Computed values

* Y3Ni13B2 [P6/mmm], at 4.5 GPa: PBEsol cell length a 4.832 angstrom, cell length c 10.71 angstrom, density 8.063 g/cc, mean distance to the closest neighbouring atom 2.286 angstrom, shortest center-to-vertex distance in the Y coordination polyhedron 2.790 angstrom, maximum distance from Y to its first-shell neighbors 3.176 angstrom [experimental value: Y3Ni13B2 (P6/mmm) at ambient pressure: a = 4.942 Å (298 K)]
* rhombohedral magnesium zinc oxide Mg₃ZnO₄ [R-3m], biaxially strained by -2% in the (0001) plane: PBE cell length a 2.961 angstrom, cell length c 29.82 angstrom, density 4.450 g/cc, mean distance to the closest neighbouring atom 2.104 angstrom, shortest center-to-vertex distance in the O coordination polyhedron 2.091 angstrom, maximum distance from O to its first-shell neighbors 2.149 angstrom
* BiTe [P-3m1]: PBE+D3(BJ) cell length a 4.425 angstrom, cell length c 23.83 angstrom, density 8.299 g/cc, mean distance to the closest neighbouring atom 3.102 angstrom, minimum pair distance r_min around Bi sites 3.061 angstrom [experimental value: a = 6.47 Å (298 K), density = 8.23 g/cm³ (tsumoite, calculated from X-ray cell)]
* monoclinic zirconium titanium tin sulfide Zr₂TiSnS₈ [P2/m]: PBE+D3(BJ) cell length a 6.265 angstrom, unit-cell edge length b 3.577 angstrom, cell length c 11.29 angstrom, density 3.973 g/cc, mean distance to the closest neighbouring atom 2.511 angstrom, lattice parameter β (conventional cell) 90.45 °
* rhombohedral HfTi₄CN₄ [R3m], biaxially strained by -0.75% in the (0001) plane: LDA cell length a 2.994 angstrom, cell length c 37.00 angstrom, density 7.599 g/cc, mean distance to the closest neighbouring atom 2.113 angstrom, shortest center-to-vertex distance in the C coordination polyhedron 2.104 angstrom, maximum distance from C to its first-shell neighbors 2.108 angstrom
* orthorhombic Ir-Cu-Al compound IrCu₂Al₃ [Fmm2], under 1.5 GPa: r2SCAN cell length a 4.597 angstrom, unit-cell edge length b 8.276 angstrom, cell length c 8.556 angstrom, density 8.167 g/cc, mean distance to the closest neighbouring atom 2.410 angstrom, shortest center-to-vertex distance in the Cu coordination polyhedron 2.299 angstrom
* Bi2WO6 [Cmce], +1% uniaxial strain along [001]: PBEsol cell length a 5.348 angstrom, unit-cell edge length b 16.59 angstrom, cell length c 5.450 angstrom, density 9.586 g/cc, mean distance to the closest neighbouring atom 2.054 angstrom, shortest center-to-vertex distance in the O coordination polyhedron 1.890 angstrom [experimental value: unstrained Bi2WO6 (Pca21): density = 9.5 g/cm³]
* monoclinic tungsten manganese cobalt phosphide WMn₃Co₄P₄ [Pm]: PBE cell length a 5.887 angstrom, unit-cell edge length b 3.505 angstrom, cell length c 6.728 angstrom, density 8.471 g/cc, mean distance to the closest neighbouring atom 2.276 angstrom, lattice parameter β (conventional cell) 90.15 °
* trigonal indium gallium aluminum phosphide InGaAlP₃ [P3m1], relaxed from P3m1 polymorph 1: PBE cell length a 3.997 angstrom, cell length c 39.28 angstrom, density 3.722 g/cc, mean distance to the closest neighbouring atom 2.414 angstrom, minimum pair distance r_min around Ga sites 2.384 angstrom
* tetragonal Pb₅STe₄ [I4/mmm], biaxially strained by -1.5% in the (001) plane: PBE cell length a 4.514 angstrom, cell length c 32.35 angstrom, density 7.953 g/cc, mean distance to the closest neighbouring atom 3.133 angstrom, shortest center-to-vertex distance in the Pb coordination polyhedron 2.983 angstrom, maximum distance from Pb to its first-shell neighbors 3.389 angstrom
* monoclinic tungsten titanium tin sulfide WTi₂SnS₈ [C2/m], uniaxial strain ε = +1% along [001]: PBE cell length a 11.74 angstrom, unit-cell edge length b 6.929 angstrom, cell length c 7.522 angstrom, density 4.212 g/cc, mean distance to the closest neighbouring atom 2.440 angstrom, shortest center-to-vertex distance in the Ti coordination polyhedron 2.429 angstrom
* trigonal Ti-Ta-Co compound TiTa₃Co₈ [P3m1], uniaxial strain ε = -0.75% along [0001]: LDA cell length a 4.652 angstrom, cell length c 7.515 angstrom, density 12.52 g/cc, mean distance to the closest neighbouring atom 2.435 angstrom, shortest center-to-vertex distance in the Co coordination polyhedron 2.301 angstrom, maximum distance from Co to its first-shell neighbors 2.350 angstrom
* B1 ErAs: PBEsol (remark: not the ground state) cell length a 5.729 angstrom, density 8.556 g/cc, mean distance to the closest neighbouring atom 2.864 angstrom [experimental value: a = 5.743 Å (NaCl type)]
* Cu2Sb-type AlMnGe, uniaxial strain ε = -2% along [001]: PBEsol cell length a 3.869 angstrom, cell length c 5.712 angstrom, density 6.003 g/cc, mean distance to the closest neighbouring atom 2.485 angstrom, shortest center-to-vertex distance in the Al coordination polyhedron 2.486 angstrom, maximum distance from Al to its first-shell neighbors 2.738 angstrom [experimental value: unstrained AlMnGe (P4/nmm): a = 3.914 Å; unstrained AlMnGe (tetragonal, P4/nmm): density = 5.65 g/cm³]
* orthorhombic Co-Pt-Ni compound CoPtNi [Imm2], uniaxial strain ε = +1.5% along [100]: PBEsol cell length a 2.661 angstrom, unit-cell edge length b 3.544 angstrom, cell length c 7.750 angstrom, density 14.21 g/cc, mean distance to the closest neighbouring atom 2.531 angstrom, shortest center-to-vertex distance in the Ni coordination polyhedron 2.527 angstrom
* Ir3Ge7-type Mo₃Sb₇, under 2 GPa: PBE cell length a 9.608 angstrom, density 8.539 g/cc, mean distance to the closest neighbouring atom 2.811 angstrom, shortest center-to-vertex distance in the Mo coordination polyhedron 2.799 angstrom, maximum distance from Mo to its first-shell neighbors 3.028 angstrom, volume change -1.775 % [experimental value: Mo3Sb7 (cubic Ir3Ge7-type, Im-3m) at ambient pressure: a = 9.569 Å (300 K, powder X-ray diffraction)]
* NbOsO4 [Cmmm], +2% uniaxial strain along [100]: r2SCAN cell length a 6.964 angstrom, unit-cell edge length b 6.909 angstrom, density 8.466 g/cc, mean distance to the closest neighbouring atom 2.015 angstrom, shortest center-to-vertex distance in the O coordination polyhedron 2.011 angstrom, maximum distance from O to its first-shell neighbors 2.036 angstrom
* rhombohedral In₅Sb₄As [R3m], uniaxial strain ε = -1.5% along [0001]: PBEsol cell length a 4.570 angstrom, cell length c 54.90 angstrom, density 5.699 g/cc, mean distance to the closest neighbouring atom 2.758 angstrom, shortest center-to-vertex distance in the As coordination polyhedron 2.629 angstrom, maximum distance from As to its first-shell neighbors 2.731 angstrom
* orthorhombic Ti₂SiGe [Pmmm], biaxially strained by +2% in the (001) plane: PBE cell length a 3.739 angstrom, unit-cell edge length b 3.867 angstrom, cell length c 4.322 angstrom, density 5.219 g/cc, mean distance to the closest neighbouring atom 2.690 angstrom, shortest center-to-vertex distance in the Ti coordination polyhedron 2.690 angstrom
* W4S3Se5 [P3m1], +1.5% uniaxial strain along [0001]: r²SCAN+D3(BJ) cell length a 3.246 angstrom, cell length c 26.05 angstrom, density 8.567 g/cc, mean distance to the closest neighbouring atom 2.480 angstrom, shortest center-to-vertex distance in the W coordination polyhedron 2.416 angstrom, maximum distance from W to its first-shell neighbors 2.528 angstrom
* ideal beta-cristobalite SiO₂, uniaxial strain ε = +1.2% along [111]: PBEsol cell length a 7.449 angstrom, density 1.931 g/cc, mean distance to the closest neighbouring atom 1.612 angstrom, shortest center-to-vertex distance in the Si coordination polyhedron 1.611 angstrom, maximum distance from Si to its first-shell neighbors 1.618 angstrom, mean transverse normal strain -0.322 % [experimental value: unstrained SiO2 (high cristobalite, Fd-3m): a = 7.13 Å (high-temperature cubic phase); unstrained SiO2 (β-cristobalite (high), Fd-3m): density = 2.2 g/cm³ (high-temperature phase)]
* A-type Lu₂O₃: PBEsol cell length a 3.563 angstrom, cell length c 5.718 angstrom, density 10.51 g/cc, mean distance to the closest neighbouring atom 2.215 angstrom, shortest center-to-vertex distance in the Lu coordination polyhedron 2.144 angstrom, maximum distance from Lu to its first-shell neighbors 2.501 angstrom [experimental value: Lu2O3 (Ia-3): density = 9.4 g/cm³ (powder)]
* rhombohedral magnesium titanium oxide MgTiO₃ [R-3c], under 6 GPa: PBEsol cell length a 5.137 angstrom, cell length c 12.99 angstrom, density 4.033 g/cc, mean distance to the closest neighbouring atom 1.939 angstrom, shortest center-to-vertex distance in the Mg coordination polyhedron 1.962 angstrom, maximum distance from Mg to its first-shell neighbors 1.962 angstrom [experimental value: MgTiO3 (rhombohedral, R-3) at ambient pressure: density = 3.84 g/cm³]
* monoclinic manganese iron phosphide MnFeP₈ [Cc]: PBE cell length a 5.093 angstrom, unit-cell edge length b 10.51 angstrom, cell length c 11.07 angstrom, lattice parameter β (conventional cell) 92.00 °